{"formula": "LiTmZrSe4", "sg": "P4122", "xc": "r2SCAN+rVV10", "formation energy [eV/atom]": -1.78}
{"formula": "Ti3(AsO4)4", "sg": "Fd-3", "xc": "hybrid DFT (HSE06)", "formation energy [eV/atom]": -1.97}
{"formula": "Y6GeV5O24", "sg": "I-4m2", "xc": "r2SCAN+U", "formation energy [eV/atom]": -3.09}
{"formula": "NaInSnTeSe6", "sg": "C2", "xc": "r2SCAN+rVV10", "formation energy [eV/atom]": -0.52}
{"formula": "MgBe12C5N2", "sg": "I-4m2", "xc": "r2SCAN+rVV10", "formation energy [eV/atom]": -0.51}
{"formula": "Zn2(NH2)F3", "sg": "P21/m", "xc": "DFT (r2SCAN)", "formation energy [eV/atom]": -1.62}
{"formula": "W3Te2Se4", "sg": "P3m1", "xc": "r2SCAN+rVV10", "formation energy [eV/atom]": -0.40}
{"formula": "Ga15PbSnSb15", "sg": "Cm", "xc": "HSEsol", "formation energy [eV/atom]": -0.18}
{"formula": "Hf2BN", "sg": "R-3m", "xc": "DFT (r2SCAN)", "formation energy [eV/atom]": -1.37}
{"formula": "ZnGa2AlGeN5", "sg": "P1", "xc": "DFT (r2SCAN)", "formation energy [eV/atom]": -0.69}
{"formula": "hexagonal GaTe", "sg": "P63/mmc", "xc": "HSE06+D3", "formation energy [eV/atom]": -0.39, "measured": "GaTe (C2/m): formation enthalpy -78.8 kJ/mol (298 K, calorimetry)"}
{"formula": "Ta3Co3GaSiAs", "sg": "C2221", "xc": "DFT (r2SCAN)", "formation energy [eV/atom]": -0.51}
{"formula": "OsSbP", "sg": "P21/c", "xc": "r2SCAN+rVV10", "formation energy [eV/atom]": -0.26}
{"formula": "calcium peroxide", "sg": "Pa-3", "xc": "r2SCAN+rVV10", "formation energy [eV/atom]": -2.15, "measured": "CaO2 (CaC2 type, I4/mmm): formation enthalpy -157.5 kcal/mol (298 K)"}
{"formula": "Y7NiPd2H", "sg": "Cmc21", "xc": "DFT (r2SCAN)", "formation energy [eV/atom]": -0.47}
{"formula": "PtIr6Sb6Te4S6", "sg": "P1", "xc": "r2SCAN+rVV10", "formation energy [eV/atom]": -0.48}
{"formula": "MnFe2Hg", "sg": "P4/nmm", "xc": "DFT (r2SCAN)", "formation energy [eV/atom]": 0.09}
{"formula": "15R-SiC", "sg": "R3m", "xc": "DFT (r2SCAN)", "formation energy [eV/atom]": -0.30, "measured": "formation enthalpy -65.6 kJ/mol (15R, 298 K)"}
{"formula": "orpiment (As2S3)", "sg": "P21/c", "xc": "optB86b-vdW", "formation energy [eV/atom]": -0.16, "measured": "formation enthalpy -92 kJ/mol (with the value derived for the crystal, at 298 K, by fluorine combustion calorimetry)"}
{"formula": "Cu2S", "sg": "P-31c", "xc": "DFT (r2SCAN)", "formation energy [eV/atom]": -0.11, "measured": "Cu2S (phase not stated): formation enthalpy -79.5 kJ/mol"}
{"formula": "ordered Mg0.5Zn0.5PSe3", "sg": "P21", "xc": "r2SCAN+rVV10", "formation energy [eV/atom]": -0.55}
{"formula": "TiTaTe4", "sg": "P2/m", "xc": "r2SCAN+D4", "formation energy [eV/atom]": -0.62}
{"formula": "Ti7O9", "sg": "C2/m", "xc": "r2SCAN+U", "formation energy [eV/atom]": -2.92}
{"formula": "PbSiC2", "sg": "Pna21", "xc": "DFT (r2SCAN)", "formation energy [eV/atom]": 0.60}
{"formula": "Ti13Nb4O4N15", "sg": "P-3m1", "xc": "DFT (r2SCAN)", "formation energy [eV/atom]": -1.97}
{"formula": "Ni2RuTaRe2O11F", "sg": "Amm2", "xc": "DFT (r2SCAN)", "formation energy [eV/atom]": -1.85}
{"formula": "CsMgScSe2S", "sg": "Cmc21", "xc": "r2SCAN+rVV10", "formation energy [eV/atom]": -1.76}
{"formula": "Ti4N5", "sg": "I4/m", "xc": "DFT (r2SCAN)", "formation energy [eV/atom]": -1.73}
{"formula": "YRh2", "sg": "P63/mmc", "xc": "DFT (r2SCAN)", "formation energy [eV/atom]": -0.74, "measured": "YRh2 (Fd-3m): formation enthalpy -196 kJ/mol (by direct-synthesis calorimetry)"}
{"formula": "Mg2SnS4", "sg": "Cmmm", "xc": "r2SCAN+rVV10", "formation energy [eV/atom]": -1.20}
{"formula": "SrIrO3", "sg": "Cmmm", "xc": "DFT (r2SCAN)", "formation energy [eV/atom]": -1.76}
{"formula": "NaBa2AlO4", "sg": "Cmc21", "xc": "DFT (r2SCAN)", "formation energy [eV/atom]": -2.75}